Computed values

formula	symmetry	case	theory	remark	result	experiment
WC-type MoN	P-6m2	(11-20) surface plane, 8.5 Å thick film	DFT-PBEsol	-	density of states within about 0.2 eV of the Fermi level 0.625 states/eV per atom	-
W<sub>2</sub>CSi	P-6m2	(11-20) surface plane, 7.4 Å thick film	DFT-PBE	-	density of states within about 0.2 eV of the Fermi level 0.482 states/eV per atom	-
HfTiSi<sub>4</sub>	Amm2	(010) surface plane, 5.4 Å thick film	DFT-PBE	-	work function 4.50 eV	-
FeCo<sub>7</sub>	P-6m2	-	DFT (r2SCAN)	-	magnetic moment 1.86 μB per atom	-
tetragonal PbTiO3	P4mm	neutral Pb-on-Ti antisite, 30-atom cell	DFT-PBE	-	calculated widest gap near the Fermi level 1.848 eV; calculated gap between filled and empty levels 1.848 eV	-
Mo<sub>2</sub>Se<sub>3</sub>Te	P3m1	substitutional Bi impurity at the Se site (site 3 of 3), -1.5% biaxial strain in the (0001) plane, 1/12 doping	PBE+D3(BJ)	-	lattice constant a 3.281 Å; lattice constant c 13.30 Å; mean distance from the doped site to its 3 nearest neighbours 2.846 Å; change in volume per atom 1.944 %	-
CsCl-type RuSi	-	-	DFT-PBEsol	-	density of states within about 0.2 eV of the Fermi level 0.124 states/eV per atom	-
Ti<sub>2</sub>N<sub>2</sub>O	Cmc2<sub>1</sub>	-	SevenNet-0 (machine-learned potential)	-	bulk modulus 43 GPa	-
GeSi<sub>3</sub>	P-4m2	substitutional Co impurity at the Si site (next to 4 Si), 1/24 substitution	DFT-PBEsol	doubtful: the moment doesn't fit the electron count, so bands are partly filled on this k-mesh	net spin moment of the cell 0.704 μB; largest spin moment on one atom 0.293 μB	-
Ba2Sn	Pnma	(010) surface, 11.4 Å film	DFT (LDA)	-	electron affinity 1.17 eV	-
cubic Ti<sub>2</sub>C	-	substitutional B impurity at the C site, doped with 25% boron	RPBE	-	density of states within about 0.4 eV of the Fermi level 0.630 states/eV per atom	-
Cd<sub>2</sub>ZnTe<sub>3</sub>	P3m1	(11-20) surface plane, 6.7 Å thick film	hybrid DFT (HSE06)	-	calculated smallest direct gap 2.422 eV	-
SnGeSeTe	R3m	(11-20) surface plane, 4.2 Å thick film	DFT-PBEsol	-	mean distance to the nearest neighbour 2.658 Å; distance between the film's outermost nuclei 2.126 Å; shortest distance between two atoms 2.554 Å	-
Ni2TlS2	I4/mmm	Mn substituting for Ni, 1 in 10	DFT-PBEsol	-	substitution energy -0.57 eV	-
BSbO4	I-4	(100) surface, 4.8 Å film	DFT (r2SCAN)	-	surface energy 1.16 J/m²	-
NbO	Pm-3m	-	MACE-MPA-0 (machine-learned potential)	-	volume 12.8 Å³ per atom	volume 12.44 Å³/atom (diffraction)
Al<sub>2</sub>PAs	R3m	-	DFT-PBE	-	calculated band gap 1.37 eV	-
kesterite Cu2ZnSnSe4	I-4	neutral Cu vacancy (site 2 of 2), 32-atom cell, from the pure elements	AM05	doubtful: it includes the strain energy of another functional's geometry	formation energy 0.60 eV	-
InGaAlAs<sub>3</sub>	P3m1	(11-20) surface plane, 4.2 Å thick film	DFT (LDA)	-	ionization energy 5.43 eV	-
Li<sub>4</sub>Zn<sub>4</sub>As<sub>3</sub>P	P-43m	-	DFT (r2SCAN)	-	static dielectric constant 15.5	-
ferroelectric LiNbO3	R3c	(11-20) surface, 5.2 Å film	DFT-PBE	-	mean distance to the nearest neighbour 1.857 Å; distance between the film's outermost nuclei 4.843 Å; shortest distance between two atoms 1.789 Å	-
epsilon-InSe	-	substitutional Pb impurity at the In site (site 2 of 2), 1/16 substitution	vdW-DF-C09	doubtful: it includes the strain energy of another functional's geometry	substitution energy 1.17 eV	-
In<sub>2</sub>SeS	R3m	-	HSE06@PBE	-	calculated widest gap near the Fermi level 1.109 eV; calculated gap between filled and empty levels 1.109 eV	-
TaWMo	P3m1	(11-20) surface plane, 4.5 Å thick film	DFT-PBE	-	work function 4.51 eV	-
NbMoSSe<sub>3</sub>	P3m1	neutral S vacancy, supercell size: 24 atoms, reference: pure elements	PET-MAD-S 1.6 (machine-learned potential)	doubtful: it includes the strain energy of another functional's geometry	formation energy 3.08 eV	-
ScB<sub>2</sub>	-	(11-20) film, ca. 11 Å thick	DFT-PBE	-	work function 3.69 eV	-
PtPd<sub>5</sub>Si<sub>3</sub>	Amm2	-	DFT-PBEsol	-	density of states within about 0.2 eV of the Fermi level 0.201 states/eV per atom; shear modulus (Hill average) 61.20 GPa; Young's modulus (Hill average) 167.3 GPa; Poisson's ratio (Hill average) 0.367; longitudinal speed of sound in a polycrystal 5.212 km/s; transverse speed of sound in a polycrystal 2.391 km/s	-
half-Heusler TiPtGe	F-43m	-	DFT (r2SCAN)	doubtful	static dielectric constant 22.5	-
YPtZn	I4mm	-	revPBE	-	density of states within about 0.2 eV of the Fermi level 0.441 states/eV per atom; mean Fermi velocity 5.231 10⁵ m/s	-
MoReSn2S8	P3m1	neutral S-on-Sn antisite (site 2 of 2), 36-atom cell	DFT (LDA)	-	density of states within about 0.4 eV of the Fermi level 0.289 states/eV per atom	-
CaNiZnP<sub>2</sub>	I-4m2	(100) surface plane, 5.8 Å thick film	PET-OMat-S (machine-learned potential)	-	surface energy 0.75 J/m²	-
B2 NiAl	-	(110) surface plane, 12.1 Å thick film	DFT-PBEsol	-	work function 4.85 eV	work function 4.8 eV (single crystal, (110) face)